Simulation summary

* PdPtAgHf (Pmmm): rSCAN (remark: doubtful: it includes the strain energy of another functional's geometry) formation energy -0.56 eV/atom
* InTl4Br3I2 (C2/m): rev-vdW-DF2 formation energy -0.94 eV/atom
* LaPdSn (P-62m): SevenNet-l3i5 (machine-learned potential) formation energy -0.95 eV/atom
* rubidium dichloroiodide (RbICl2) (R-3m): DFT-r2SCAN formation energy -1.31 eV/atom; vs measured: RbICl2 (Pnma): formation enthalpy = -491.3 kJ/mol (powder, reaction calorimetry with aqueous silver nitrate)
* Sn2MgCaO6 (R3): r2SCAN+D3(BJ) formation energy -2.45 eV/atom
* HgMn2MgTe4 (Pm): vdW-DF2 (remark: not the ground state; doubtful: it includes the strain energy of another functional's geometry) formation energy -0.37 eV/atom
* TiBaAs2O8 (P-3): DFT-PBEsol formation energy -2.14 eV/atom
* Bi3SbTe6 (Cm): vdW-DF2 formation energy -0.19 eV/atom
* half-Heusler LaPtBi (F-43m): DFT-r2SCAN formation energy -1.18 eV/atom
* AuIr2Sc4 (R-3m): BEEF-vdW formation energy -0.82 eV/atom
* AlMgY (P-62m): DFT (LDA) (remark: doubtful: it includes the strain energy of another functional's geometry) formation energy -0.17 eV/atom
* Bi3Sc6SbTe2 (C2): DFT-PBEsol (remark: doubtful: it relaxed to a cell whose proportions differ from the given one's by over 8%) formation energy -0.94 eV/atom
* NbInNa2O4 (I-42m): DFT-HSE06 (remark: doubtful: it relaxed to a cell whose proportions differ from the given one's by over 8%) formation energy -2.01 eV/atom
* As2TlO4F (C2/m): DFT-r2SCAN (remark: doubtful: it relaxed to a cell whose proportions differ from the given one's by over 8%) formation energy -1.04 eV/atom
* BaCuZnAl (R3m): DFT-HSE06 formation energy -0.23 eV/atom
* AlIn3N3As (Cm): DFT-HSE06 formation energy -0.16 eV/atom
* InNa3I5Cl (P1): r2SCAN+D3(BJ)-ATM formation energy -1.40 eV/atom
* NaGaGeSe2S2 (C2): DFT-PBEsol formation energy -0.64 eV/atom
* SrZnSi3 (I4mm): DFT-HSE06 formation energy -0.13 eV/atom
* ordered Hf0.5Ti0.5Ge (P2/m): DFT-PBEsol formation energy -0.54 eV/atom
* Ta2ScLuO8 (P2): DFT-PBEsol formation energy -3.29 eV/atom
* In3AlZn2Ti6 (I4mm): DFT-r2SCAN formation energy -0.27 eV/atom
* NaGeAs (P3m1): PET-OMat-S (machine-learned potential) formation energy -0.27 eV/atom
* ordered AuBr1.5Cl0.5 (Pm): PBEsol+D3(BJ) (remark: doubtful: it includes the strain energy of another functional's geometry) formation energy -0.22 eV/atom
* Cs3H2F (P-3m1): PET-MAD-S 1.6 (machine-learned potential) formation energy -1.12 eV/atom
* SrGe2I6 (C2/m): rev-vdW-DF2 (remark: doubtful: it includes the strain energy of another functional's geometry) formation energy -1.08 eV/atom
* Mn2BaSbAs (I4mm): DFT-HSE06 (remark: not the ground state; doubtful: it relaxed to a cell whose proportions differ from the given one's by over 8%) formation energy -0.77 eV/atom
* Ba4SbTe2Cl (I4/mmm): PET-MAD-S 1.6 (machine-learned potential) formation energy -2.06 eV/atom
* NiCu3 (R-3m): PET-OMat-S (machine-learned potential) formation energy 0.05 eV/atom
* BaGe2I6 (R-3m): rVV10 formation energy -1.13 eV/atom
* Cu2MnGeSe4 (I-42m): DFT-PBEsol formation energy -0.24 eV/atom
* Ba4SbI2Cl3 (Cm): DFT-r2SCAN formation energy -2.29 eV/atom